Simulation summary

| Compound | Space group | System | Method | Remark | Result | expt. |
|---|---|---|---|---|---|---|
| (001)-oriented potassium fluoride surface | Fm-3m, No. 225 | 21.2 Å film | SCAN | doubtful: it includes the strain energy of another functional's geometry | surface formation energy 0.24 J/m^2 | - |
| α2-Ti3Ga | - | - | DFT-PBEsol | - | volume per atom 15.7 Å³ per atom | volume 16.54 Å³/atom (diffraction) |
| C1 Ge3 | P-4m2, No. 115 | P_C, 1 in 8 | DFT-PBEsol | - | unit-cell edge length a 3.688 Å; unit-cell edge length c 10.28 Å; mean dopant-site bond length (CN = 4) 2.383 Å; ΔV_atom/V_atom 3.628 % | - |
| Al1 As1 In1 Sb1 | R3m, No. 160 | neutral V_Al, 28-atom cell, from the pure elements | DFT-r2SCAN | doubtful: it includes the strain energy of another functional's geometry | defect formation enthalpy ΔHf 0.90 eV | - |
| (001)-oriented beta-cobalt metal surface | - | 6.9 Å film | MEAM (force field) | - | surface formation energy 2.27 J/m^2 | Co (Fm-3m): mean surface energy 1.95 J/m² (solid at melting point) |
| S1 Se1 W1 | P-3m1, No. 164 | neutral V_Se, 24-atom cell, from the pure elements | PET-OMAD-S (machine-learned potential) | doubtful: it includes the strain energy of another functional's geometry | defect formation enthalpy ΔHf 2.94 eV | - |
| (110)-oriented pyrite-type iridium(IV) oxide surface | - | 8.6 Å film | DFT (LDA) | - | E_vac − EF 5.60 eV | - |
| Bi1 Cl1 Nb1 | P3m1, No. 156 | nanosheet, 1 layer | DFT-r2SCAN | doubtful | E_vac − EF 3.85 eV | - |